Simulation summary

formula & space group & system & theory & calculated band gap E$_g$ [eV] & measured \\
\hline
β-Mo$_2$HfO$_8$ & - & uniaxial [100] strain of +1.5% & HSE06 & 4.44 & - \\
Cd$_2$MgSe$_3$ & P-3m1 & - & M05 & 1.92 & - \\
O & Cmcm & - & HSE06+D3 & 2.27 & - \\
Ni$_2$Sc$_2$GeSi & P-6m2 & with the lattice vectors of Nd$_2$Ni$_2$GeSi & HSE06 & 0.00 & - \\
rock-salt CdS & Fm-3m & uniaxial [110] strain of -0.5% & sX-LDA & 0.94 & unstrained CdS (P63mc): band gap 2.4 eV (295 K) \\
Nb$_2$Zr$_3$MoN$_6$ & P-6m2 & with the lattice vectors of HfZr$_3$Nb$_2$N$_6$ & PBEsol & 0.00 & - \\
SnAuNi$_2$ & I4/mmm & - & SCAN & 0.00 & - \\
MnRu & R-3m & with the lattice vectors of NiMn & PBEsol & 0.00 & - \\
ordered In$_{0.5}$Al$_{0.5}$Ge & P4/mmm & with the lattice vectors of InAlSn$_2$ & WC & 0.00 & - \\
3R-WSe$_2$ & - & under biaxial strain of +1% in the (0001) plane & HSE06+D3(BJ) & 1.26 & unstrained WSe2 (P63/mmc): band gap 1.23 eV \\
Al$_4$SiGe$_3$P$_4$ & Cm & under biaxial strain of -1% in the (001) plane & PBEsol & 0.51 & - \\
Ga2AlNP2 & I-4m2 & - & SCAN0 & 2.41 & - \\
anti-CdI2-type Ta$_2$C & - & +1.6% biaxial strain parallel to (11-20), zero out-of-plane strain & LDA & 0.00 & unstrained Ta2C (P-3m1): band gap 0 eV (a metal, no gap) \\
SiC & P42/mnm & - & HSE06 & 3.03 & SiC (6H, P63mc): band gap 2.9 eV (300 K, indirect) \\
cubic BaZrO3 & Pm-3m & +3% shear strain between [110] and [001] & HSE06 & 4.51 & unstrained BaZrO3 (perovskite, Pm-3m): band gap 5.0 eV (powder, optical spectroscopy) \\
BiVZr & I4/mmm & - & HSE06 & 0.00 & - \\